Calculated properties

Q: What does PBEsol give for Be2CuZnAl2 (Pm, monoclinic)?
A: The near-Fermi-level density of states (DOS, window half-width ≈ 0.4 eV) is 0.242 states/eV per atom.

Task: estimate the PBE result for a sheet of ZrSnTe4.
Answer: mean nearest-neighbour (NN) spacing 2.927 Å, thickness excluding van der Waals radii 3.583 Å, length of lattice vector a 3.989 Å, unit cell dimension b 7.265 Å and mean bond length between the Te site and its 3 nearest neighbours 2.961 Å

In the lab, unstrained SiC (P63mc) shows a volume of 10.34 Å³/atom (diffraction).
Task: estimate the PBEsol result for wurtzite carborundum (under biaxial strain of +2% in the (0001) plane).
Answer: V/N 11 Å³ per atom

Task: estimate the PBE result for WOSe (P-6m2).
Answer: calculated energy band gap 0.0 eV

Task: estimate the PET-MAD-S 1.6 (machine-learned potential) result for In5AlP4As2 (Cm) (remark: without LO-TO splitting).
Answer: highest phonon wavenumber at q = 0 (without LO–TO splitting) 373 1/cm

When MoAl4 (Cm) is measured, the density is 4.287 g/cm³ (X-ray).
Q: What does PBEsol give for MoAl4 (Immm, orthorhombic)?
A: The ρ is 3.857 g cm⁻³, the mean nearest-neighbour (NN) spacing is 2.525 Å, the length of lattice vector a is 4.269 Å, the unit cell dimension b is 5.559 Å, the c is 7.397 Å and the mean bond length between the Al site and its 7 nearest neighbours is 2.660 Å.

Experiment gives CoFe0.5Al0.5 (Pm-3m) an ordered moment of 2.68 μB (film, 10 nm, for Fe, 300 K, XMCD sum rules).
Task: estimate the PBE result for full-Heusler Co2FeAl.
Answer: average vF 6.424 10⁵ m/s and highest spin moment of any atom 2.742 μB

Q: What does revTPSS give for Sr2HfSnO6 (Fm-3m, cubic)?
A: The conduction-band effective mass is 0.33 m0.

Q: What does HSE06@PBE give for ordered Cd0.5Zn0.5HfO3 (R3, rhombohedral)?
A: The calculated energy band gap is 5.0 eV.

Measurements on Si3N4 (amorphous) find a band gap of 5.0 eV (298 K).
Q: What does HSE06@PBE give for willemite-II trisilicon tetranitride (I-43d, cubic)?
A: The calculated energy band gap is 5.5 eV.

Task: estimate the r2SCAN result for Na2ZnSnO4 (C2221, orthorhombic).
Answer: conduction-band effective mass 0.35 m0

Q: What does PET-OMat-S (machine-learned potential) give for ordered GaP0.2As0.8 (R3m, rhombohedral) (under biaxial strain of +1.5% in the (0001) plane)?
A: The V/N is 24 Å³ per atom.

Q: What does PBEsol give for MgPbBi2 (P4/mmm, tetragonal)?
A: The V/N is 28 Å³ per atom.

Task: estimate the PBEsol result for Sc2TiSiO7 (Cm, monoclinic).
Answer: calculated energy band gap 4.1 eV

As measured, Ga2AlN3 (alloy, P63mc) has a band gap of 4.09 eV (film, photoluminescence peak).
Q: What does GW (G0W0 from PBEsol) give for Ga2AlN3 (P3m1, trigonal) (+3% [11-20] uniaxial strain, lateral dimensions fixed)?
A: The calculated Eg (direct) is 3.511 eV.

Q: What does PBE give for Co3NiSi8 (R-3m) (at 20 GPa)?
A: The near-Fermi-level density of states (DOS, window half-width ≈ 0.4 eV) is 0.241 states/eV per atom.

Q: What does HSEsol give for La2ScAlO6 (R-3, rhombohedral) (under biaxial strain of -1.6% in the (0001) plane)?
A: The calculated energy band gap is 6.0 eV.

Q: What does PBEsol give for chalcopyrite CuTlSe2 (under biaxial strain of -0.75% in the (110) plane)?
A: The out-of-plane strain ε⊥ for the (110) orientation is 0.717 %.

Q: What does PBEsol give for Ga2AlPAs2 (I-4m2, tetragonal)?
A: The lowest q = 0 optical phonon frequency ν_opt (minus sign if imaginary) is 77.84 1/cm.

Q: What does PBE give for ordered Mg0.5Zn0.5F2 (Cmmm, orthorhombic) (uniaxially strained by -1.6% along [010])?
A: The V/N is 12 Å³ per atom.

Task: estimate the PBE result for HfTa3C2O2 (P3m1) (on the lattice of HfTa3C2N2).
Answer: mean nearest-neighbour (NN) spacing 2.246 Å and mean bond length between the O site and its 6 nearest neighbours 2.316 Å

Q: What does LDA give for CuPt-ordered Ga0.5Al0.5As (R3m, rhombohedral) (uniaxially strained by -1.5% along [0001])?
A: The lowest q = 0 optical phonon frequency ν_opt (minus sign if imaginary) is 61.64 1/cm.

Q: What does MS2 give for ordered Ta0.25Nb0.75P (Pmm2, orthorhombic) (remark: doubtful)?
A: The near-Fermi-level density of states (DOS, window half-width ≈ 0.2 eV) is 0.102 states/eV per atom.

Q: What does WC give for strontium disilicide (P-3m1, trigonal)?
A: The lowest q = 0 optical phonon frequency ν_opt (minus sign if imaginary) is 155.6 1/cm.